DFT results

compound	space group	case	functional	remark	result	experimental value
Ga5Al3Se7S	P3m1, no. 156	under +3% shear between [11-20] and [0001]	HSE06+D3(BJ)	-	calculated Eg (direct) 1.764 eV	-
CaSc2FeSe6	R-3, no. 148	-	r2SCAN meta-GGA	doubtful	largest on-site spin moment 3.640 μB	-
Ta2Co6B	Fm-3m, no. 225	NSP calculation	r2SCAN meta-GGA	doubtful: it includes the strain energy of another functional's geometry	ΔE vs. the FM-initialized calculation 13.11 meV per Co atom	-
LaZnGa2Al4	P4/mmm, no. 123	-	HSE06 hybrid DFT	doubtful: it includes the strain energy of another functional's geometry	formation energy -0.32 eV atom⁻¹	-
HfNb3N2	P4mm, no. 99	with the lattice vectors of HfW3N2	PET-OMat-S (machine-learned potential)	-	bulk modulus 305 GPa	-
Cs2BaZn2Se4	C2/m	-	SevenNet-0+D3(BJ) (machine-learned potential)	-	lowest zone-center optical phonon frequency (negative if imaginary) 37.95 cm^-1	-
1T-TaS2	-	-	DFT-LDA	-	near-Fermi-level density of states (DOS, window half-width ≈ 0.2 eV) 0.497 states/eV per atom; mean carrier speed at the Fermi energy 5.299 10⁵ m/s	-
Ni3Ag3Ga2	Pmmm, no. 47	-	MACE-MPA-0 (machine-learned potential)	-	atomic volume 14.3 Å^3/atom	-
CaTiP2O8	C2/m	+3.6% biaxial strain in the (100) plane	HSE06+BSE	-	ground-state direct-exciton binding energy 1.270 eV; EX (lowest bright state) 2.949 eV; reflectivity at 589 nm 9.849 %; n at 589 nm 1.915	-
CaO2	I4_1/amd, no. 141	-	GGA-PBEsol	-	energy relative to the I4/mmm phase 669.9 meV/atom	-
TbLiS2	R-3m	-	MACE-MPA-0 (machine-learned potential)	-	atomic volume 20.7 Å^3/atom	-
alpha-oxygen (O)	-	(100) in-plane biaxial strain of -4.5%	rVV10	-	net spin moment 1.00 Bohr magnetons per atom	-
CoPt3	I4/mmm, no. 139	-	MS-PBEl	-	net spin moment 0.59 Bohr magnetons per atom	Co0.25Pt0.75 (Pm-3m): saturation moment per atom = 0.61 μB
NbWSe5	P2_1/m, no. 11	+2.4% equibiaxial strain in (100), other strain components zero	GFN1-xTB (tight binding)	-	near-Fermi-level density of states (DOS, window half-width ≈ 0.4 eV) 0.482 states/eV per atom; strain energy per atom 10.77 meV/atom; half-trace of the in-plane stress tensor (compression negative) 3.448 GPa	-
Zr4N4BrClI2	C2, no. 5	-	PET-OMat-S+D3(BJ) (machine-learned potential)	-	energy relative to the ordered Fmm2 structure -5.219 meV/atom	-
NbRu2Ag	P4/mmm, no. 123	-	SCAN+rVV10	-	atomic volume 14.9 Å^3/atom	-
PbSb2O6-type NiSb2O6	-	under 4.5 GPa	GGA-PBEsol	-	largest on-site spin moment 1.590 μB	NiSb2O6 (P42/mnm) at ambient pressure: ordered moment = 1.6 μB (for Ni, 1.5 K, neutron powder diffraction)
Ag3Mn3VTe8	R-3m, no. 166	-	DFT-LDA	doubtful: it includes the strain energy of another functional's geometry	formation energy 0.04 eV atom⁻¹	-
TiCo2RuSi5	P3m1, no. 156	-	PET-OMat-S (machine-learned potential)	doubtful: it relaxed to a cell whose proportions differ from the given one's by over 8%; without LO-TO splitting	top zone-centre optical mode 343 cm^-1	-
alpha-B2O3	-	P31 starting geometry	SCAN	-	atomic volume 9.0 Å^3/atom	volume = 9.05 Å³/atom (diffraction)
K2TiN2	P-3m1	+2.4% biaxial strain in the (0001) plane, other dimensions held	MS-PBEl	-	near-Fermi-level density of states (DOS, window half-width ≈ 0.2 eV) 0.493 states/eV per atom	-
PdNiIn2Bi	P3m1, no. 156	-	PET-OMat-S (machine-learned potential)	-	atomic volume 21.3 Å^3/atom	-
Ni3Pt5Si4	I-42m, no. 121	I-42m site ordering, fraction of unlike pairs = 42%	PET-OMat-S (machine-learned potential)	-	relative energy vs. the I-42m ordering with 75% heteroatomic pairs 22.32 meV/atom	-
VS2	P4_2/mnm, no. 136	-	r2SCAN meta-GGA	-	atomic volume 17.4 Å^3/atom	-
ZrRu3Ge2Si2	Pm, no. 6	-	GGA-PBEsol	-	mean first-shell distance at the Ru site 2.547 Å	-
Ga4Al3As7	R3, no. 146	under 2 GPa	SOGGA	-	atomic volume 22.0 Å^3/atom	-
C14H14Cl2N2OHg	P-1, no. 2	-	rVV10	-	atomic volume 10.9 Å^3/atom	volume = 11.55 Å³/atom (293 K, diffraction)
Co7Ir	P4/mmm, no. 123	-	GGA-PBEsol	-	near-Fermi-level density of states (DOS, window half-width ≈ 0.2 eV) 1.243 states/eV per atom; spin polarization near the Fermi level -63.91 %; largest on-site spin moment 1.827 μB	-
Ni5ZnAl2	Cmmm, no. 65	-	DFT-LDA	-	near-Fermi-level density of states (DOS, window half-width ≈ 0.2 eV) 0.288 states/eV per atom	-
Al4Nb3C6	R-3m	-	GGA-PBEsol	-	atomic volume 11.1 Å^3/atom	-
YbAu3B2	P6/mmm, no. 191	-	SG4	-	near-Fermi-level density of states (DOS, window half-width ≈ 0.2 eV) 0.412 states/eV per atom	-
Nb8V	I4/mmm	-2.4% uniaxial strain along [001]	GFN1-xTB (tight binding)	-	strain energy per atom 1.809 meV/atom; uniaxial stress (tension positive) -1.640 GPa	-